Computed values

* wurtzite GaAs (P63mc, No. 186), under biaxial strain of -1.2% in the (0001) plane: PBEsol0 calculated band gap E_g 1.77 eV [measured: unstrained GaAs (F-43m): band gap = 1.42 eV (298 K, direct)]
* NiSi3P4 (I-42m, No. 121), under 4 GPa: DFT (r2SCAN) (remark: without LO-TO splitting) maximum zone-center phonon frequency (no LO-TO splitting) 527 cm-1
* BiPbAu2Ca4 (R-3m, No. 166): PET-OMAD-S (machine-learned potential) softest optical mode frequency at q = 0 (negative if unstable) 31.64 cm-1
* Nb2TaC3 (P-3m1, No. 164), under biaxial strain of +1.6% in the (0001) plane: DFT-PBE cell length a 3.215 Å, c 7.670 Å, ρ_calc 9.741 g/cm³, avg. NN distance r_NN 2.247 Å, minimum distance from Nb to its nearest neighbors 2.248 Å, first-shell Nb bond distance (max.) 2.267 Å
* ZrGe (Cmcm, No. 63): DFT-PBE ρ_calc 6.309 g/cm³, avg. NN distance r_NN 2.788 Å, cell length a 3.821 Å, unit cell dimension b 6.599 Å, c 6.842 Å, average distance from the Zr site to its 10 nearest neighbors 3.120 Å
* RuZrSr3O7 (I4mm, No. 107): SevenNet-0 (machine-learned potential) single-crystal elastic constant C44 49.99 GPa, Poisson's ratio (Voigt–Reuss–Hill average) 0.296, longitudinal sound speed in the polycrystalline material 6.159 km s⁻¹, v_t (polycrystal) 3.313 km s⁻¹, Θ_D (elastic) 450.2 K
* InGaAl2N4 (Pm), -1% biaxial strain in the (001) plane: WC calculated band gap E_g 1.65 eV
* Na3ClI2 (P-3m1, No. 164): SevenNet-0 (machine-learned potential) bulk modulus 17 GPa
* AlBiPAs (P3m1, No. 156): PET-OMAD-S (machine-learned potential) softest optical mode frequency at q = 0 (negative if unstable) 36.70 cm-1
* PtHfSe4, ultrathin sheet: DFT-PBEsol E_vac − E_CBM 4.91 eV
* In3YN4 (Pmmm, No. 47): DFT-PBE (remark: doubtful: it includes the strain energy of another functional's geometry) heat of formation -0.17 eV/atom
* Au4BN2Cl (P4/mmm): DFT-PBE DOS near E_F (about ±0.2 eV) 0.188 states/eV per atom
* Al4Se3S (P3m1, No. 156), under biaxial strain of -1.5% in the (0001) plane: PBE+D3(BJ) (remark: without LO-TO splitting) maximum zone-center phonon frequency (no LO-TO splitting) 479 cm-1
* FeCrO3 (R-3, No. 148): DFT-PBE largest local spin magnetic moment μ_spin 3.763 Bohr magnetons
* Sr2PbSnO6 (Fm-3m): DFT-PBE ρ_calc 6.695 g/cm³, avg. NN distance r_NN 2.247 Å, cell length a 8.399 Å, average distance from the Pb site to its 6 nearest neighbors 2.145 Å
* CoSi2 (Cmce, No. 64): DFT-PBE cell volume per atom 12.5 Å3/atom [measured: CoSi2 (Fm-3m): volume = 12.87 Å³/atom (diffraction)]